First-principles data

formula  symmetry  system  experiment  theory  remark  result
rhombohedral perovskite AlLaO3  -  +4.5% [0001]/[11-20] shear strain  -  PBEsol  -  CBM effective mass 0.61 mₑ
Rh2NiHf3  P4/mmm, no. 123  -  -  optB86b-vdW  -  mean density of states in a window of roughly ±0.2 eV centred on EF 0.907 states/eV per atom
Al2SnGeO7  Cm  -  -  SG4  -  CBM effective mass 0.34 mₑ
NbTiSb  I4mm, no. 107  -  -  vdW-DF3-opt1  -  calculated band gap Eg 0.00 eV
GaInCo2Ir2Hf2  I-4, no. 82  -  -  r²SCAN  -  mean density of states in a window of roughly ±0.4 eV centred on EF 0.297 states/eV per atom; degree of spin polarisation around EF 49.89 %; highest spin moment of any atom 1.352 μ_B
Zr3TiS4Se4  P3m1, no. 156  uniaxial [1-100] strain of -1%  -  HSE06+D3  -  average volume per atom 23.4 A^3/atom
C16H20S2  P-1, no. 2  -  -  HSE06+D3(BJ)  -  average volume per atom 9.2 A^3/atom
C4HClN2S2  P21/c  at 1 GPa  -  HSE06+D3(BJ)  -  lowest zone-center optical phonon frequency (negative if imaginary) 33.54 cm⁻¹
Co2Pd3Ni  C2/m  -  -  r²SCAN  -  mean density of states in a window of roughly ±0.2 eV centred on EF 0.867 states/eV per atom; degree of spin polarisation around EF -70.16 %; highest spin moment of any atom 2.137 μ_B
orthorhombic Cr2B  -  +3.6% (001) biaxial strain, out-of-plane dimension fixed  unstrained Cr2B (Fddd): band gap 0 eV (a metal, no gap)  HSE06  -  calculated band gap Eg 0.00 eV
C20H10N4O2  P-1, no. 2  -  -  HSE06+D3(BJ)  -  CBM effective mass 1.97 mₑ
MoKCsOF5  Imm2, no. 44  -  -  BEEF-vdW  -  net magnetization 0.11 μ_B/atom
MnNb2Se4  C2/m, no. 12  FM spin arrangement  -  HSE06  -  highest spin moment of any atom 4.316 μ_B
PtIr2NiGe4  Pm  -  -  r²SCAN+rVV10  -  calculated band gap Eg 0.00 eV
C4H3BrN2  P2_1/c, no. 14  under 6 GPa pressure  -  rVV10  without LO-TO splitting  maximum zone-center phonon frequency (no LO-TO splitting) 3148 cm⁻¹
TaLiO3  R-3c, no. 167  -  TaLiO3 (R3c): band gap 4.53 eV (powder, diffuse reflectance)  HSE06  -  calculated band gap Eg 4.83 eV
Zn7HgS6Se2  P3m1, no. 156  -  -  r²SCAN  -  energy at which optical absorption first reaches 10 per micrometre 3.264 eV; R(589 nm) 20.46 %; n at 589 nm 2.645; extinction coefficient at 589 nm 0.121; n at 193 nm 2.641; extinction coefficient at 193 nm 2.118
InPt3  I4/mmm, no. 139  -  -  PBEsol  -  mean density of states in a window of roughly ±0.2 eV centred on EF 0.886 states/eV per atom; ⟨vF⟩ 3.375 10⁵ m/s
SnVS3Se  Ima2, no. 46  biaxially strained by +2% in the (001) plane  -  PBEsol  -  unit-cell edge length a 7.908 Å; b-axis lattice constant 10.49 Å; lattice constant c 6.479 Å; density 4.261 g/cm³; nearest-neighbor distance averaged over all atoms 2.405 Å; d_min(Se–first shell) 2.537 Å
HfGeSi2O8  P3  -  -  PET-OMAD-S (machine-learned potential)  -  average volume per atom 18.8 A^3/atom
BaSbSe2F  P2_1/c, no. 14  -  -  SevenNet-l3i5+D3(BJ) (machine-learned potential)  -  lowest zone-center optical phonon frequency (negative if imaginary) 16.18 cm⁻¹
Al10Cu2MoW3  P4/mmm, no. 123  -  -  PET-OMat-S (machine-learned potential)  -  heat of formation -0.16 eV atom⁻¹
ZnHg2SnTe4  R3m, no. 160  -  -  HSE06  -  calculated band gap Eg 0.81 eV
SnCu2MgTe4  I-42m, no. 121  -  -  r²SCAN  doubtful  CBM effective mass 0.07 mₑ